Relaxed structures from a DFT study of Cu on B's site in BN (F-43m)

They can include metastable forms, forms that only their symmetry keeps from distorting, and reference structures, such as a clean host or a free molecule. Many lattices were held, and may come from another functional.

A supercell with the defect (31 B, 1 Cu and 32 N atoms, charge -1, net moment 1 μB), relaxed in r2SCAN:
64
Lattice="0 7.2267 0 -7.2267 0 0 0 0 7.2267" pbc="T T T"
B -3.613 0 0
Cu 0 0 -0.001
B -5.413 1.826 0.029
B -3.613 3.613 0
B 0 3.613 0
B -1.814 5.401 0.029
N -2.703 0.898 0.898
N -4.494 2.73 0.906
N -0.903 2.715 0.903
N -6.324 4.511 0.903
N -2.733 4.497 0.906
N -4.523 6.328 0.898
N -6.206 1.055 1.054
N -1.02 6.172 1.054
B -5.413 0.029 1.825
B -7.202 1.834 1.834
B -3.604 1.806 1.805
B -5.418 3.618 1.809
B -1.808 3.608 1.809
B -3.623 5.421 1.805
B -0.024 5.393 1.834
B -1.814 7.198 1.825
N -4.494 0.906 2.729
N -0.903 0.903 2.715
N -6.321 2.737 2.737
N -2.71 2.709 2.709
N -4.516 4.518 2.709
N -0.905 4.49 2.737
N -6.324 6.323 2.715
N -2.733 6.321 2.729
B -3.613 0 3.613
B 0 0 3.613
B -5.418 1.809 3.618
B -1.808 1.809 3.608
B -3.613 3.613 3.613
B 0 3.613 3.613
B -5.418 5.418 3.608
B -1.808 5.418 3.618
N -6.324 0.903 4.511
N -2.733 0.906 4.497
N -4.516 2.709 4.517
N -0.905 2.737 4.489
N -6.321 4.49 4.489
N -2.71 4.518 4.517
N -4.494 6.321 4.497
N -0.903 6.323 4.511
B -1.814 0.029 5.401
B -3.623 1.806 5.421
B -0.024 1.834 5.392
B -5.418 3.608 5.417
B -1.808 3.618 5.417
B -7.202 5.392 5.392
B -3.604 5.421 5.421
B -5.413 7.198 5.401
N -1.02 1.055 6.172
N -6.206 6.172 6.172
N -4.523 0.898 6.328
N -6.324 2.716 6.323
N -2.733 2.73 6.32
N -4.494 4.497 6.32
N -0.903 4.511 6.323
N -2.703 6.328 6.328
B -1.814 1.825 7.197
B -5.413 5.401 7.197

A supercell with the defect (107 B, 1 Cu and 108 N atoms, charge -1, net moment 1 μB), relaxed in r2SCAN:
216
Lattice="0 10.84 0 -10.84 0 0 0 0 10.84" pbc="T T T"
B -7.236 0.001 -0.001
B -3.603 0 0
B -9.025 1.832 0.031
B -5.42 1.806 0
B -7.216 3.624 0.005
B 0 3.615 0
B -9.031 5.42 0
B -5.42 5.42 0
B -1.809 5.42 0
B -3.624 7.216 0.005
B 0 7.226 0
B -5.42 9.034 0
B -1.815 9.009 0.034
Cu 0.001 10.837 0.003
N -6.323 0.905 0.905
N -2.703 0.898 0.899
N -8.1 2.743 0.91
N -4.517 2.711 0.904
N -0.901 2.721 0.904
N -9.934 4.521 0.906
N -6.316 4.523 0.905
N -2.715 4.519 0.904
N -8.126 6.321 0.904
N -4.525 6.317 0.905
N -0.906 6.319 0.907
N -9.94 8.12 0.903
N -6.324 8.129 0.903
N -2.742 8.096 0.911
N -8.139 9.942 0.898
N -4.517 9.935 0.905
N -9.819 1.065 1.057
N -1.027 9.777 1.063
B -9.027 0.032 1.829
B -5.42 0 1.806
B -10.815 1.84 1.84
B -7.218 1.815 1.813
B -3.605 1.801 1.802
B -9.026 3.627 1.817
B -5.416 3.614 1.808
B -1.804 3.614 1.804
B -7.224 5.423 1.808
B -3.617 5.418 1.808
B 0 5.42 1.809
B -9.037 7.228 1.803
B -5.424 7.226 1.808
B -1.814 7.214 1.818
B -7.235 9.039 1.801
B -3.622 9.025 1.815
B -0.028 9.001 1.839
B -1.815 10.806 1.831
N -8.102 0.911 2.741
N -4.517 0.903 2.711
N -0.902 0.903 2.721
N -6.316 2.715 2.715
N -2.709 2.709 2.71
N -8.123 4.525 2.717
N -4.517 4.516 2.712
N -0.905 4.521 2.715
N -9.935 6.32 2.715
N -6.324 6.324 2.712
N -2.718 6.315 2.717
N -8.132 8.131 2.709
N -4.525 8.124 2.716
N -9.94 9.937 2.72
N -6.324 9.937 2.711
N -2.742 9.929 2.744
N -9.933 2.752 2.752
N -0.908 8.087 2.753
B -7.217 0.005 3.622
B 0 0 3.614
B -9.027 1.818 3.626
B -5.416 1.808 3.614
B -1.804 1.803 3.613
B -10.836 3.629 3.629
B -7.223 3.617 3.616
B -3.612 3.611 3.612
B -9.031 5.423 3.616
B -5.42 5.42 3.614
B -1.809 5.417 3.616
B -7.228 7.229 3.611
B -3.618 7.224 3.617
B -0.005 7.211 3.629
B -9.037 9.037 3.612
B -5.424 9.032 3.614
B -1.814 9.022 3.626
B -3.624 10.835 3.624
N -9.934 0.907 4.521
N -6.316 0.905 4.522
N -2.715 0.904 4.52
N -8.123 2.717 4.525
N -4.517 2.711 4.516
N -0.905 2.715 4.521
N -9.935 4.526 4.526
N -6.321 4.518 4.518
N -2.713 4.516 4.517
N -8.127 6.324 4.516
N -4.519 6.321 4.519
N -0.906 6.314 4.526
N -9.935 8.125 4.52
N -6.324 8.128 4.516
N -2.718 8.123 4.525
N -8.126 9.936 4.519
N -4.525 9.935 4.523
N -0.906 9.933 4.521
B -9.031 0 5.42
B -5.42 0 5.42
B -1.809 0 5.42
B -7.223 1.808 5.422
B -3.616 1.808 5.418
B 0 1.809 5.42
B -9.031 3.617 5.422
B -5.42 3.614 5.42
B -1.809 3.616 5.417
B -7.225 5.42 5.42
B -3.615 5.42 5.42
B 0 5.42 5.42
B -9.031 7.224 5.417
B -5.42 7.226 5.42
B -1.809 7.224 5.423
B -7.224 9.032 5.417
B -3.617 9.032 5.422
B 0 9.031 5.42
N -8.125 0.904 6.32
N -4.524 0.905 6.318
N -0.906 0.906 6.319
N -9.935 2.715 6.319
N -6.323 2.712 6.324
N -2.717 2.716 6.316
N -8.127 4.516 6.324
N -4.519 4.518 6.322
N -0.905 4.525 6.315
N -9.935 6.314 6.314
N -6.321 6.322 6.322
N -2.713 6.323 6.324
N -8.123 8.123 6.315
N -4.517 8.128 6.324
N -0.905 8.125 6.319
N -9.934 9.934 6.319
N -6.316 9.935 6.317
N -2.714 9.936 6.321
B -3.622 0.004 7.218
B 0 0 7.225
B -9.035 1.804 7.226
B -5.423 1.808 7.226
B -1.813 1.817 7.214
B -7.227 3.612 7.228
B -3.617 3.616 7.224
B -0.003 3.629 7.211
B -9.031 5.418 7.223
B -5.42 5.42 7.226
B -1.809 5.423 7.224
B -10.836 7.211 7.211
B -7.223 7.224 7.223
B -3.612 7.228 7.229
B -9.026 9.023 7.213
B -5.416 9.032 7.226
B -1.804 9.036 7.226
B -7.216 10.835 7.216
N -9.938 0.904 8.118
N -6.323 0.903 8.129
N -2.737 0.91 8.1
N -8.131 2.71 8.13
N -4.523 2.715 8.125
N -0.907 2.751 8.089
N -9.935 4.521 8.125
N -6.323 4.516 8.128
N -2.717 4.524 8.124
N -8.123 6.315 8.123
N -4.517 6.324 8.129
N -0.905 6.319 8.125
N -9.933 8.088 8.088
N -6.316 8.125 8.125
N -2.709 8.13 8.131
N -8.1 9.93 8.097
N -4.517 9.936 8.129
N -0.901 9.936 8.119
B -5.42 0 9.034
B -1.813 0.028 9.01
B -7.234 1.802 9.038
B -3.621 1.814 9.026
B -0.02 1.84 9
B -9.035 3.614 9.036
B -5.423 3.614 9.033
B -1.813 3.626 9.023
B -7.223 5.418 9.032
B -3.616 5.422 9.032
B 0 5.42 9.031
B -9.027 7.214 9.022
B -5.416 7.226 9.032
B -1.804 7.227 9.037
B -10.815 9 9
B -7.218 9.027 9.025
B -3.605 9.038 9.039
B -9.025 10.809 9.008
N -1.014 1.058 9.782
N -9.819 9.783 9.775
N -8.137 0.899 9.941
N -4.517 0.905 9.935
N -9.938 2.722 9.936
N -6.323 2.711 9.937
N -2.737 2.74 9.93
N -8.125 4.52 9.936
N -4.524 4.522 9.935
N -0.906 4.521 9.934
N -9.934 6.319 9.933
N -6.316 6.318 9.935
N -2.715 6.32 9.936
N -8.102 8.099 9.929
N -4.517 8.129 9.937
N -0.902 8.119 9.937
N -6.323 9.935 9.935
N -2.703 9.941 9.942
B -1.813 1.83 10.813
B -3.622 3.622 10.836
B -7.217 7.218 10.835
B -9.027 9.011 10.808

A supercell with the defect (31 B, 1 Cu and 32 N atoms, charge -1, net moment 1 μB), relaxed in HSE06 with r2SCAN's correction to the forces for the k-mesh:
64
Lattice="0 7.1949 0 -7.1949 0 0 0 0 7.1949" pbc="T T T"
B -5.386 1.821 0.028
B -1.808 5.376 0.027
N -2.692 0.893 0.895
N -4.475 2.717 0.903
N -0.9 2.703 0.9
N -6.296 4.49 0.901
N -2.722 4.476 0.903
N -4.505 6.3 0.895
N -6.18 1.05 1.053
N -1.018 6.141 1.054
B -5.386 0.031 1.819
B -7.172 1.83 1.827
B -3.587 1.799 1.797
B -5.393 3.603 1.8
B -1.8 3.594 1.8
B -3.606 5.398 1.797
B -0.02 5.367 1.828
B -1.807 7.168 1.819
N -4.474 0.901 2.719
N -0.9 0.899 2.704
N -6.295 2.724 2.726
N -2.699 2.696 2.698
N -4.497 4.497 2.698
N -0.902 4.468 2.726
N -6.296 6.294 2.705
N -2.722 6.292 2.719
B -7.194 0.001 3.597
B -3.596 0.002 3.597
B -5.393 1.802 3.601
B -1.8 1.802 3.592
B -7.194 3.598 3.597
B -3.597 3.598 3.596
B -5.393 5.395 3.592
B -1.8 5.395 3.601
N -6.297 0.899 4.492
N -2.722 0.901 4.478
N -4.497 2.696 4.498
N -0.902 2.725 4.47
N -6.295 4.469 4.47
N -2.699 4.497 4.499
N -4.475 6.292 4.478
N -0.9 6.294 4.492
B -1.807 0.032 5.374
B -3.606 1.799 5.396
B -0.023 1.83 5.365
B -5.393 3.594 5.393
B -1.8 3.602 5.393
B -7.172 5.368 5.365
B -3.587 5.398 5.396
B -5.386 7.167 5.374
N -1.015 1.049 6.146
N -6.18 6.142 6.145
N -4.505 0.893 6.301
N -6.297 2.703 6.296
N -2.722 2.717 6.294
N -4.474 4.476 6.294
N -0.9 4.49 6.296
N -2.692 6.3 6.301
B -3.596 0.001 7.194
Cu 0.001 0.002 7.193
B -1.807 1.821 7.163
B -7.194 3.598 7.194
B -3.596 3.598 7.193
B -5.386 5.376 7.164

A supercell with the defect (31 B, 1 Cu and 32 N atoms, charge -1, net moment 1 μB), relaxed in PBEsol with r2SCAN's correction to the forces for the k-mesh:
64
Lattice="0 7.2134 0 -7.2134 0 0 0 0 7.2134" pbc="T T T"
B -3.605 0.001 -0.001
B -5.404 1.821 0.025
B -3.606 3.608 -0.001
B -1.807 5.393 0.024
N -2.698 0.895 0.897
N -4.488 2.722 0.905
N -0.902 2.71 0.903
N -6.312 4.5 0.904
N -2.727 4.489 0.905
N -4.516 6.315 0.898
N -6.198 1.049 1.056
N -1.013 6.159 1.055
B -5.403 0.025 1.821
B -7.192 1.833 1.831
B -3.597 1.803 1.801
B -5.407 3.611 1.805
B -1.804 3.604 1.804
B -3.614 5.412 1.801
B -0.017 5.382 1.832
B -1.807 7.19 1.821
N -4.487 0.903 2.725
N -0.902 0.901 2.712
N -6.311 2.731 2.733
N -2.707 2.703 2.705
N -4.508 4.508 2.705
N -0.904 4.48 2.733
N -6.312 6.309 2.713
N -2.727 6.308 2.724
B -7.212 0.001 3.606
B -3.606 0.001 3.605
B -5.407 1.806 3.609
B -1.805 1.807 3.602
B -7.213 3.608 3.605
B -3.606 3.608 3.606
B -5.407 5.408 3.603
B -1.804 5.409 3.609
N -6.313 0.901 4.504
N -2.73 0.904 4.489
N -4.509 2.703 4.51
N -0.905 2.733 4.48
N -6.311 4.48 4.483
N -2.707 4.509 4.51
N -4.488 6.308 4.491
N -0.902 6.31 4.503
B -1.808 0.028 5.391
B -3.615 1.803 5.41
B -0.021 1.833 5.38
B -5.407 3.604 5.407
B -1.805 3.612 5.406
B -7.192 5.382 5.381
B -3.597 5.413 5.411
B -5.404 7.189 5.392
N -1.021 1.058 6.155
N -6.198 6.158 6.164
N -4.517 0.895 6.318
N -6.313 2.71 6.312
N -2.73 2.724 6.31
N -4.487 4.489 6.311
N -0.902 4.501 6.312
N -2.698 6.316 6.318
Cu -0.004 0.002 7.212
B -1.808 1.823 7.185
B -7.212 3.607 7.213
B -5.403 5.393 7.188
